DFT results

V7Pt in I4/mmm, no. 139; hybrid DFT (HSE06) (remark: without LO-TO splitting); top optical phonon 340 cm⁻¹
Pd3Si in Pm-3m; HISS (remark: without LO-TO splitting); top optical phonon 250 cm⁻¹
Hg4S2SeTe in Amm2, no. 38; DFT (r2SCAN) (remark: without LO-TO splitting); top optical phonon 245 cm⁻¹
TiV2MoO6 in R3, no. 146, +1.2% (11-20) biaxial strain; DFT (r2SCAN) (remark: doubtful; without LO-TO splitting); top optical phonon 608 cm⁻¹
Sn3S2Se4 in P-3m1, no. 164, +1.5% (0001) biaxial strain; rVV10 (remark: doubtful: it relaxed to a cell whose proportions differ from the given one's by over 8%; without LO-TO splitting); top optical phonon 283 cm⁻¹
RbYIn2Br6 in R3, on the lattice of RbYIn2Cl6; DFT (PBEsol) (remark: without LO-TO splitting); top optical phonon 198 cm⁻¹
stannite Cu2CdSnS4 in I-42m, no. 121; DFT (LDA) (remark: without LO-TO splitting); top optical phonon 343 cm⁻¹
CsCaP in P4/nmm; optB88-vdW (remark: without LO-TO splitting); top optical phonon 242 cm⁻¹
delafossite ScCuO2 in R-3m, no. 166; optB88-vdW (remark: without LO-TO splitting); top optical phonon 671 cm⁻¹
AlPSnS in P3m1; vdW-DF3-opt1 (remark: without LO-TO splitting); top optical phonon 377 cm⁻¹
Ga4BiSb3 in I4mm, no. 107; r²SCAN+D3(BJ) (remark: doubtful: it relaxed to a cell whose proportions differ from the given one's by over 8%; without LO-TO splitting); top optical phonon 213 cm⁻¹
PtSnSe in Pca21, no. 29; DFT (r2SCAN) (remark: without LO-TO splitting); top optical phonon 215 cm⁻¹
TiFe2Si in Fm-3m; BEEF-vdW (remark: without LO-TO splitting); top optical phonon 338 cm⁻¹
Mg2LaS3 in P-3m1, no. 164; DFT (PBEsol) (remark: without LO-TO splitting); top optical phonon 360 cm⁻¹
In5As2Sb3 in Imm2, no. 44; DFT (r2SCAN) (remark: without LO-TO splitting); top optical phonon 210 cm⁻¹
Zn2Pb2SeS3 in Pm; hybrid DFT (HSE06) (remark: without LO-TO splitting); top optical phonon 331 cm⁻¹
La2CrMoO8 in C2, no. 5, ε_[001] = +1%, uniaxial; DFT (PBEsol) (remark: without LO-TO splitting); top optical phonon 821 cm⁻¹
Ga3BNSb3 in Amm2, on the lattice of Ga3BNAs3; DFT (r2SCAN) (remark: without LO-TO splitting); top optical phonon 754 cm⁻¹
V3Ag4 in P6/mmm, no. 191; hybrid DFT (HSE06) (remark: without LO-TO splitting); top optical phonon 264 cm⁻¹
InVO4 in I41/a, no. 88, at the lattice parameters of ScVO4; HISS (remark: without LO-TO splitting); top optical phonon 920 cm⁻¹ [lab value: unstrained InVO4 (Cmcm): highest zone-centre phonon = 918 cm⁻¹ (Raman)]
NaGaSnO4 in I-4, no. 82; DFT (PBEsol) (remark: without LO-TO splitting); top optical phonon 743 cm⁻¹
MgScPdIn in F-43m; DFT (PBEsol) (remark: without LO-TO splitting); top optical phonon 242 cm⁻¹
KCd2GaSe4 in I-4; PET-OMat-S (machine-learned potential) (remark: without LO-TO splitting); top optical phonon 212 cm⁻¹
LuAl2Si2 in P-3m1, no. 164, -1.6% (0001) biaxial strain; DFT (PBEsol) (remark: without LO-TO splitting); top optical phonon 401 cm⁻¹
InAlGa2TeSe3 in Cm, no. 8, +1.6% (100) biaxial strain, out-of-plane dimension fixed; rVV10 (remark: without LO-TO splitting); top optical phonon 343 cm⁻¹
CaH4Se2Br2 in C2/m, no. 12; vdW-DF-cx (remark: without LO-TO splitting); top optical phonon 2184 cm⁻¹
Ir3In2Al in P4/mmm, no. 123; DFT (r2SCAN) (remark: without LO-TO splitting); top optical phonon 364 cm⁻¹
RhAsS in P213; DFT (r2SCAN) (remark: without LO-TO splitting); top optical phonon 383 cm⁻¹
YAgSeS in P3m1, +1% biaxial strain in the (0001) plane, other dimensions held; DFT (r2SCAN) (remark: without LO-TO splitting); top optical phonon 317 cm⁻¹
LaIrZn in P-6m2, no. 187, uniaxial strain ∥ [1-100]: +2.4%, transverse dimensions constant; hybrid DFT (HSE06) (remark: without LO-TO splitting); top optical phonon 203 cm⁻¹
VSiW in I4mm, no. 107; hybrid DFT (HSE06) (remark: doubtful: differences from other cells or methods may come from unequal k-meshes, smearings or other settings; without LO-TO splitting); top optical phonon 369 cm⁻¹
Hf2CuAl in Amm2, no. 38; hybrid DFT (HSE06) (remark: without LO-TO splitting); top optical phonon 346 cm⁻¹